DFT-r2SCAN predicts that Nb3Ta2Mo4 [P-3m1] has a density of 11.26 g/cm³, a mean distance to the nearest neighbour of 2.743 Å, a lattice constant a of 4.555 Å, a lattice constant c of 8.407 Å and a mean distance from the Ta site to its 14 nearest neighbours of 2.977 Å. DFT-PBEsol predicts that LaCu2Zn2 [I4/mmm] ((110)-plane biaxial strain: +1%) has a density of states within about 0.2 eV of the Fermi level of 0.644 states/eV per atom, an energy relative to the unstrained cell of 0.540 meV/atom and a mean in-plane stress, positive in tension of 0.521 GPa. DFT-PBEsol gives fluorite-type SnO2 [Fm-3m] (remark: doubtful: the gap is so narrow that the bands may be crossed or inverted) a theoretical band gap of 0.10 eV. Experimentally, SnO2 (P42/mnm) has a band gap of 3.6 eV (300 K, optical). r²SCAN+SOC predicts that CaMgAgAuZn [C2221] has a formation energy of -0.42 eV per atom. PET-MAD-S 1.6+D3(BJ) (machine-learned potential) predicts that BeZnTe2 [Pmn21] (remark: without LO-TO splitting) has a highest zone-center phonon of 475 cm⁻¹. EV93 gives VRuRhZn [F-43m] a density of states within about 0.2 eV of the Fermi level of 0.231 states/eV per atom and a mean Fermi velocity of 2.974 10⁵ m/s. DFT-PBEsol gives Y2CoPtB [P4/mmm] a bulk modulus of 114 GPa. DFT-HSE06 predicts that Cd2GeTe4 [I-4] has a volume of 33.8 Å³ per atom.